First-principles data

| Compound | Space group | System | Functional | Theoretical least direct gap [eV] | experimental value |
|---|---|---|---|---|---|
| geikielite (MgTiO3) | R-3 | - | optB88-vdW | 3.58 | band gap = 3.7 eV (298 K) |
| In2BP3O12 | P6_3/m | - | vdW-DF2 | 3.47 | - |
| Li(H2SeO3)(HSeO3) | Pc | geometry: r2SCAN | DD-RSH-CAM with spin-orbit coupling | 7.97 | optical gap = 4.9 eV (single crystal, 293 K, optical absorption edge) |
| Cs2AgVS4 | Fddd | structure relaxed with r2SCAN+rVV10 | HISS | 2.96 | - |
| Y2Mo4O15 | P2_1/c | - | revTPSS | 3.50 | - |
| scheelite-type BaMoO4 | I4_1/a | geometry: r2SCAN | QSGW with the vertex | 7.31 | band gap = 4.43 eV (Urbach fit of absorption edge) |
| CsAg5Te3 | P4_2/mnm | structure relaxed with r2SCAN+rVV10 | TASK | 0.53 | - |
| Na2In2GeS6 | Cc | - | AM05 | 2.39 | band gap = 3.17 eV (powder, 298 K, UV-vis diffuse reflectance) |
| Tl6SI4 | P4/mnc | - | OFR2 | 1.62 | band gap = 2.04 eV (direct) |
| tetragonal TlS | I4/mcm | - | revTPSS | 0.92 | TlS (TlS II, α-NaFeO2 type, R-3m): optical gap = 1.0 eV (298 K, metastable high-pressure phase, measured at ambient pressure; approximate, ±0.1 eV, optical absorption) |
| LiEuPSe4 | Ama2 | structure relaxed with r2SCAN+rVV10 | r²SCAN0 | 2.36 | band gap = 2.0 eV |
| orpiment (As2S3) | - | structure relaxed with r2SCAN+rVV10 | r²SCAN0 | 3.81 | As2S3 (phase not stated): smallest direct gap = 2.9 eV (single crystal, optical absorption and reflectivity) |